Computed values

[AMSET without the carriers' screening of phonons (r2SCAN's bands fitted to HSE06's, with spin-orbit coupling)] C (Immm): hole mobility at p = 10¹⁹ cm⁻³ and 900 K (AMSET) = 10 cm2/V·s
[r2SCANh] TiO₂(B) (remark: without LO-TO splitting): highest Γ-point phonon frequency = 866 1/cm [expt.: TiO2 (C2/m): highest zone-centre phonon 857 cm⁻¹ (nanostructure, Raman spectroscopy)]
[r2SCAN, for the best-conducting or the mean polarisation] ScNiBC (P4/nmm) (remark: above a zero of ε1 at 0.47 eV that is too damped to count): Epl of the lowest plasmon mode (best-conducting or average polarization) = 12.26 eV
[HSE06, of the electrons alone, at long wavelengths] CaThNb₂O₈ (C2): birefringence Δn = 0.100, real part of the refractive index = 2.044
[G0W0@r2SCAN (with r2SCAN's spin-orbit coupling added)] PbZrO₃ (Amm2): theoretical G0W0+SOC direct band gap = 3.98 eV, theoretical G0W0+SOC direct–fundamental gap difference = 0.27 eV
[fully quasi-harmonic phonons in HSE06 (with r2SCAN's k-mesh correction)] Ca₂LaTaO₆ (Pc): average linear thermal expansion coefficient at 300 K (HSE06, full QHA) = 9.3 ×10⁻⁶ K⁻¹
[r2SCAN, from the optical spectrum] La₃RhPd (P2₁/c): Drude plasma frequency = 1.82 eV
[AMSET without the carriers' screening of phonons (r2SCAN's bands fitted to HSE06's, with spin-orbit coupling)] MgCdTeS (P3m1): μh (AMSET, 900 K) = 12 cm2/V·s, maximum p-type power factor at 900 K from AMSET = 5.6 μW/(cm K²), p-type Seebeck coefficient S (10¹⁹ cm⁻³, 900 K, AMSET) = 380 uV/K, ZT_max (p-type, T = 900 K, κph assumed) = 0.41, hole mobility μh at 900 K along the second-highest-mobility axis (AMSET) = 18 cm2/V·s, 1/τ_POP (holes, pure crystal, 900 K) = 262.3 per ps
[G0W0 with spin-orbit coupling] SrGa₄Se₇ (Pmn2₁): theoretical E_gap = 3.21 eV
[r2SCAN with the gap of HSE06, with independent particles] scheelite SrWO₄: largest principal static electronic refractive index n(0) = 1.90, Wemple–DiDomenico oscillator energy = 10.1 eV
[ensemble Monte Carlo (on r2SCAN's valleys corrected by HSE06)] CuMg₂InS₄ (I-42m): mean electron velocity over the first 50 nm of travel (E = 100 kV/cm) = 1.85 10⁷ cm/s, electron drift velocity at 100 kV/cm = 1.67 10⁷ cm/s
[r2SCAN, from the optical spectrum] Y₄BSe₃ (Cmmm): Drude plasma frequency = 3.44 eV
[DFT (r2SCAN)] NaBO₂ (R-3c): V/N = 10.7 A^3/atom [expt.: volume 11.08 Å³/atom (diffraction)]
[hybrid DFT (HSE06)] In₃AsTe₃ (Cm): theoretical minimum direct band gap = 0.38 eV, mass density = 5.55 g/cm³, energy above the convex hull of competing phases = 13 meV per atom
[hybrid DFT (HSE06)] K₃FeO₃ (C2/m): theoretical minimum direct band gap = 3.67 eV
[r2SCAN+rVV10] CdSnSbP (I212121): magnetic moment per atom = 0.00 μB/atom